Simulation summary

* CdAg₂SiS₄ (Pmn2₁): QSGW computed band gap 2.99 eV; vs experiment: band gap = 2.56 eV (powder, diffuse reflectance)
* Ge₃Te₄ (R-3m), (01-15) slab: r2SCAN+rVV10 work function 4.65 eV
* NiAs-type CrSb, (21-30) slab: r2SCAN work function 4.59 eV
* Zn₅Pd₄La₂ (Fmmm): r2SCAN density 8.22 g/cm³, energy above competing phases 13 meV/atom, cohesive energy 3.53 eV/atom, states at Fermi level 0.43 per eV per atom
* Zr2Zn2In (Cmmm), (061) surface: r2SCAN surface energy 1.69 J/m²
* α-P₄S₃ (Pnma), Hᵢ center: the study of a defect in DD-RSH-CAM (with r2SCAN+rVV10's lattice and size correction) defect's acceptor level by DD-RSH-CAM, above the valence-band top 2.55 eV, defect's deepest level by DD-RSH-CAM, from the nearer band edge 1.69 eV, interstitial hydrogen's donor level below the conduction-band bottom, by DD-RSH-CAM 1.69 eV, formation energy of interstitial H⁺ at the valence-band top, from H2 gas, by DD-RSH-CAM -0.34 eV
* LiSnTe2 (R-3m): r2SCAN magnetic moment 0.00 μB per atom
* SnZnMgO₄ (P4₁22): r2SCAN density 5.64 g/cm³, energy above competing phases -16 meV/atom, cohesive energy 4.68 eV/atom
* TiRhGe (Pnma): r2SCAN computed band gap 0.00 eV
* BeNi₂Si (Fm-3m): r2SCAN formation energy -0.52 eV per atom
* MgNi2O4 (I41/amd): r2SCAN density 4.93 g/cm³, energy above competing phases 29 meV/atom, cohesive energy 4.81 eV/atom, states at Fermi level 0.03 per eV per atom
* BaCa2MgSi2O8 (P-3): HSE06 computed least direct gap 7.05 eV, density 4.07 g/cm³, energy above competing phases 12 meV/atom
* Zn₂CdMg₂S₅ (I-4m2): HSE06 computed band gap 3.43 eV
* SnGa₂MgAs₄ (I-42m), (102) slab: r2SCAN adsorption energy of whole NH3 in r2SCAN -1.25 eV
* Sn2Te5 (C2/m): rev-vdW-DF2 formation energy -0.09 eV per atom
* PdTe₄ (C2/m): rev-vdW-DF2 volume 30.3 Å³ per atom
* Sn₂Rb₂Te₃ (C2/c): HSE06 computed band gap 1.01 eV
* Nb₄TaSr₂O₉ (P4/mmm): r2SCAN density 6.98 g/cm³, energy above competing phases 8 meV/atom, cohesive energy 6.75 eV/atom, states at Fermi level 0.14 per eV per atom
* murdochite-type MnNi₆O₈ (Fm-3m), (100) slab: HSE06, as a correction to r2SCAN+U+rVV10 ionisation energy by HSE06 6.40 eV, electron affinity by HSE06 at the most stable face 3.01 eV
* Tb₃Si₂S₈I (C2/c): r2SCAN (remark: 4f moments left out) magnetic moment 0.00 μB per atom
* Sr₃Ge₂O₇ (I4/mmm), spin polarization neglected: r2SCAN volume 12.1 Å³ per atom
* LiGaS2 (Pna21): r2SCAN+rVV10 volume 19.8 Å³ per atom; vs experiment: volume = 19.90 Å³/atom (diffraction)
* MgCaO₂ (R-3m), (10-14) slab: r2SCAN+rVV10 surface energy 0.96 J/m²
* PdBa₂Ge₃ (Fmmm), (012) slab: PBEsol surface energy 0.68 J/m²